First-principles data

## CdCoF4 (#65), antiferromagnetic order between adjacent (001) planes
PBEsol+U results
largest single-site spin moment (m_max): 2.802 μ_B

## RbNiZn3F9 (#188)
PBE+U results
largest single-site spin moment (m_max): 1.840 μ_B

## VWO5 (#31), biaxial ε_∥ = +2.4%, (001) plane
HSE06 results
largest single-site spin moment (m_max): 1.023 μ_B

## chromite (FeCr2O4), biaxial ε_∥ = +2%, (001) plane
HSE03 results
largest single-site spin moment (m_max): 3.277 μ_B

## H12CuPbN2O6 (P-1)
HSE06 results
largest single-site spin moment (m_max): 0.703 μ_B

## HgMnTe2 (P-4m2), -0.75% biaxial strain in the (001) plane
LDA results
largest single-site spin moment (m_max): 3.906 μ_B
E_strained − E_unstrained: 0.429 meV per atom
half-trace of the in-plane stress tensor (compression negative): -0.298 GPa

## MnNiP2S6 (#5), biaxial ε_∥ = +1.2%, (001) plane
rev-vdW-DF2 results
largest single-site spin moment (m_max): 4.090 μ_B
E_strained − E_unstrained: 2.415 meV per atom
half-trace of the in-plane stress tensor (compression negative): 1.782 GPa

## BaFe2P2I2 (#71), ε_[100] = +1%, uniaxial
PBEsol results
largest single-site spin moment (m_max): 1.210 μ_B
E_strained − E_unstrained: 0.450 meV per atom
σ (uniaxial, tension positive): 0.490 GPa

## PdCrO2 (#12), ε_[010] = -1.5%, uniaxial
LDA results
largest single-site spin moment (m_max): 2.457 μ_B
measured: unstrained PdCrO2 (delafossite, R-3m): ordered moment = 2.2 μB (single crystal, for Cr, 2 K, single-crystal neutron diffraction)

## CuAl2O4 spinel
PBE results
remark: not the ground state
largest single-site spin moment (m_max): 0.644 μ_B

## VAl3O6 (R3), -3% biaxial strain in the (0001) plane
PBE results
largest single-site spin moment (m_max): 1.462 μ_B
half-trace of the in-plane stress tensor (compression negative): -15.70 GPa

## BaSrFeBiO6 (#216)
WC results
largest single-site spin moment (m_max): 2.476 μ_B

## CsLiMn3O6 (C2)
PBEsol+U results
largest single-site spin moment (m_max): 3.239 μ_B

## NbCrN2 (#123)
HSE06 results
largest single-site spin moment (m_max): 2.963 μ_B

## Li6MnV2F18 (#1)
r2SCAN results
largest single-site spin moment (m_max): 2.820 μ_B

## Fe6TeSe5 (#146), under 4 GPa
RPBE results
largest single-site spin moment (m_max): 2.669 μ_B

## GdTaO4 (P2/c), +3% biaxial strain in the (100) plane
PBEsol results
largest single-site spin moment (m_max): 6.786 μ_B
E_strained − E_unstrained: 16.49 meV per atom
half-trace of the in-plane stress tensor (compression negative): 6.996 GPa

## Na2NiV2O7 (#1)
r2SCAN results
largest single-site spin moment (m_max): 1.670 μ_B

## hexagonal Gd2O3 (#164), uniaxial [0001] strain of +2.4%, laterally clamped
r2SCAN results
largest single-site spin moment (m_max): 6.754 μ_B

## Sr4FeV2O10 (I4/mmm)
r2SCAN results
largest single-site spin moment (m_max): 3.940 μ_B

## Fe2Co4InSi (#166)
PBEsol results
largest single-site spin moment (m_max): 2.842 μ_B

## CoCr2As2O10 (#14)
r2SCAN results
largest single-site spin moment (m_max): 2.780 μ_B

## CdCuCl4 (#82)
PBEsol results
largest single-site spin moment (m_max): 0.496 μ_B

## LaCoZn (Pnma)
PBE results
largest single-site spin moment (m_max): 0.000 μ_B